DFT (r2SCAN) predicts that RbK₂Bi (space group Fm3̄m, no. 225) has an E<sub>form</sub> of -0.51 eV/atom. PET-OMAD-S+D3(BJ) (machine-learned potential) gives tetragonal ordered BaGe<sub>0.5</sub>Si<sub>0.5</sub>N<sub>2</sub> (space group I-4) an incompressibility of 127 GPa. mBJ gives monoclinic GaAl<sub>5</sub>P<sub>5</sub>As (space group Cm) (at 3 GPa) a calculated minimum direct band gap of 2.522 eV. DFT (PBEsol) gives hexagonal RbKNaAs (space group P6<sub>3</sub>mc) a Hill shear modulus of 9.54 GPa, an E<sub>VRH</sub> of 23.81 GPa, a C<sub>11</sub> of 32.32 GPa, a C<sub>12</sub> of 11.14 GPa and a C<sub>13</sub> of 9.00 GPa. rev-vdW-DF2 gives β-gallium(II) sulfide a volume per atom of 21.7 Å^3/atom. In the lab, it shows a volume of 21.57 Å³/atom (diffraction). SCAN+rVV10 gives cubic MgY<sub>3</sub>S (space group Pm-3m) a density of states within about 0.2 eV of the Fermi energy of 0.679 states/eV per atom. DFT (PBEsol) predicts that rhombohedral ordered Mg<sub>0.75</sub>Zn<sub>0.25</sub>O (space group R-3m) (-0.8% uniaxial strain along [1-100]) (remark: without LO-TO splitting) has an ω<sub>max</sub>(Γ) of 653 1/cm. DFT (PBEsol) gives tetragonal CdSn<sub>4</sub>Te<sub>5</sub> (space group I4) a volume per atom of 30.2 Å^3/atom. DFT (PBEsol) gives tetragonal ZrTa<sub>5</sub>Pt<sub>2</sub> (space group P-4m2) (on the lattice of TiTa5Pt2) a density of states within about 0.2 eV of the Fermi energy of 0.699 states/eV per atom. TASK gives In2Ga2Se3Te (space group Cm) a calculated minimum direct band gap of 1.561 eV. hybrid DFT (HSE06) predicts that rhombohedral Ag<sub>3</sub>LuBr<sub>6</sub> (space group R3) (on the lattice of Na3LuBr6) has a calculated band-gap energy of 3.44 eV. LAK predicts that chalcopyrite ZnGeSb<sub>2</sub> (space group I-42d) has an electron band mass of 0.02 m_e. hybrid DFT (HSE06) predicts that trigonal K<sub>2</sub>CdSnBi<sub>2</sub> (space group P3m1) has an incompressibility of 18 GPa. HSEsol gives orthorhombic ordered ScZn<sub>0.5</sub>Cd<sub>0.5</sub>Sn (space group Amm2) (remark: doubtful: the cell and its end members may not have kept one structure) a mixing energy relative to ScZnSn and ScCdSn in the P63/mmc structure of 16.89 meV/atom. DFT-LDA predicts that monoclinic ordered AgGaS<sub>0.5</sub>Se<sub>1.5</sub> (space group C2) (+1.6% biaxial strain in the (001) plane) (remark: without LO-TO splitting) has an ω<sub>max</sub>(Γ) of 339 1/cm. hybrid DFT (HSE06) predicts that monoclinic Ca<sub>3</sub>Hf<sub>2</sub>ZrSb<sub>6</sub> (space group Cm) has a calculated band-gap energy of 0.00 eV. sX-LDA gives cubic aluminum nitride (space group F-43m) (-1.5% uniaxial strain along [111]) a calculated minimum direct band gap of 5.164 eV. Measurements on AlN (F-43m) find a smallest direct gap of 5.93 eV (film, spectroscopic ellipsometry). r²SCAN+rVV10 gives rhombohedral SnGeBi<sub>2</sub>Se<sub>5</sub> (space group R3m) a mass density of 6.651 g cm⁻³, an average nearest-neighbor distance ⟨d<sub>NN</sub>⟩ of 2.805 Å, a length of lattice vector a of 4.071 Å, a c-axis lattice parameter of 52.42 Å and a mean first-shell distance at the Se site of 2.984 Å. DFT (r2SCAN) gives trigonal Cd<sub>3</sub>HgZn<sub>2</sub>S<sub>6</sub> (space group P3m1) a calculated band-gap energy of 1.21 eV. DFT (r2SCAN) predicts that rhombohedral Pt<sub>3</sub>Cu<sub>5</sub> (space group R-3m) (remark: doubtful: two programs disagree under PBEsol) has a mass density of 14.23 g cm⁻³. hybrid DFT (HSE06) predicts that V5Cr (space group Cmmm) (remark: doubtful: it relaxed to a cell whose proportions differ from the given one's by over 8%) has a calculated band-gap energy of 0.00 eV. DFT (PBEsol) gives trigonal Mg<sub>3</sub>Cd<sub>3</sub>S<sub>4</sub>Te<sub>2</sub> (space group P3m1) (on the lattice of Mg3Zn3S4Te2) (remark: without LO-TO splitting) an ω<sub>max</sub>(Γ) of 445 1/cm. hybrid DFT (HSE06) gives Ra2CdSeO6 (space group Fm-3m) (on the lattice of Ra2ZnSeO6) a calculated band-gap energy of 1.94 eV. PET-MAD-S 1.6 (machine-learned potential) gives CsRb2Br3 (space group P-3m1) a lowest q = 0 optical phonon frequency ν<sub>opt</sub> (minus sign if imaginary) of 42.48 1/cm.